Q: What does PBE give for CuFeOTe in P3m1 (remark: not the ground state)?
A: The cell volume per atom is 17.3 Å3/atom.

Q: What does rev-vdW-DF2 give for hexagonal ordered W0.25Mo0.75Se2 in P-6m2 (uniaxial strain ε = +0.5% along [1-100])?
A: The cell volume per atom is 21.0 Å3/atom.

Q: What does SevenNet-0+D3(BJ) (machine-learned potential) give for In4S5Se in C2 (+1.6% biaxial strain in the (010) plane)?
A: The cell volume per atom is 23.0 Å3/atom.

In the lab, HgTe (F-43m) shows a volume of 33.50 Å³/atom (diffraction).
Task: estimate the LDA result for rock-salt HgTe.
Answer: cell volume per atom 26.5 Å3/atom

Q: What does rev-vdW-DF2 give for PbSiP2 in R3m (at 1 GPa)?
A: The cell volume per atom is 25.4 Å3/atom.

Q: What does PBEsol give for PbMnAs2 in R3m (at 4 GPa) (remark: doubtful)?
A: The cell volume per atom is 24.2 Å3/atom.

As measured, WS2 (P63/mmc) has a volume of 17.68 Å³/atom (diffraction).
Task: estimate the optB88-vdW result for 2H-WS2 in P63/mmc.
Answer: cell volume per atom 18.5 Å3/atom

Task: estimate the PET-OMat-S+D3(BJ) (machine-learned potential) result for orthorhombic ordered Mo0.75W0.25S2 in Imm2 (uniaxial strain ε = +0.5% along [100]).
Answer: cell volume per atom 17.6 Å3/atom

Task: estimate the PET-OMAD-S (machine-learned potential) result for SrTiSi2 in Pmc21.
Answer: cell volume per atom 21.5 Å3/atom

Task: estimate the PBE result for monoclinic ordered W0.5Mo0.5O3 in P21/m.
Answer: cell volume per atom 14.5 Å3/atom

Q: What does r2SCAN+SOC give for cubic PbBiCa6N2 in Fm-3m?
A: The cell volume per atom is 23.4 Å3/atom.

Task: estimate the rVV10 result for trigonal ordered MoS1.5Te0.5 in P3m1.
Answer: cell volume per atom 20.3 Å3/atom

Task: estimate the PBE result for monoclinic GeSi2 in Cm.
Answer: cell volume per atom 21.4 Å3/atom

Q: What does PBEsol give for orthorhombic PtSi2C2Sn in Imm2?
A: The cell volume per atom is 14.2 Å3/atom.

Q: What does PBEsol give for tetragonal ordered Hf0.5Zr0.5S2 in I-4m2?
A: The cell volume per atom is 22.8 Å3/atom.

Measurements on unstrained ZrO2 (P21/c) find a volume of 11.88 Å³/atom (diffraction).
Q: What does rigid-ion Morse (force field) give for anatase-type ZrO2 (-1.5% isotropic strain within the (001) plane)?
A: The cell volume per atom is 14.1 Å3/atom.